compound & space group & theory & volume [Å³ per atom] & observed \\
\hline
Sc2ZnSi2 & P4/mbm & DFT (r2SCAN) & 17.2 & - \\
Mg14ZnAl intermetallic & P4/mmm, tetragonal & DFT (r2SCAN) & 21.5 & - \\
Sr2FeIrO6 & P21/c & r²SCAN+U & 12.2 & - \\
ScTl3Sb2Se6 & C2/m, monoclinic & r²SCAN+rVV10 & 27.4 & - \\
AuCs3HF & P21/m, monoclinic & r²SCAN+rVV10 & 34.4 & - \\
Sr14Fe14O39 (strontium iron oxide) & P1, triclinic & r²SCAN+U & 12.2 & - \\
BOS & P1, triclinic & r²SCAN+rVV10 & 14.7 & - \\
UI2Cl & Cmcm, orthorhombic & r²SCAN+rVV10 & 35.0 & - \\
TiCuSn intermetallic & P63/mmc, hexagonal & DFT (r2SCAN) & 16.6 & - \\
FeZrTe & F-43m & DFT (r2SCAN) & 18.5 & - \\
CeMn2UO8 & I-4 & r²SCAN+U & 12.2 & - \\
PdClF2 & P1 & DFT (r2SCAN) & 15.6 & - \\
SrFe2F6 (strontium iron fluoride) & C2/m, monoclinic & r²SCAN+U & 14.8 & - \\
ErRbGeBr6 & P312, trigonal & r²SCAN+rVV10 & 36.1 & - \\
Sn(SCN)2 & P-1 & r²SCAN+rVV10 & 19.5 & volume = 19.85 Å³/atom (diffraction) \\
PbFeNpO6 (lead iron neptunium oxide) & P-31c, trigonal & r²SCAN+U & 14.8 & - \\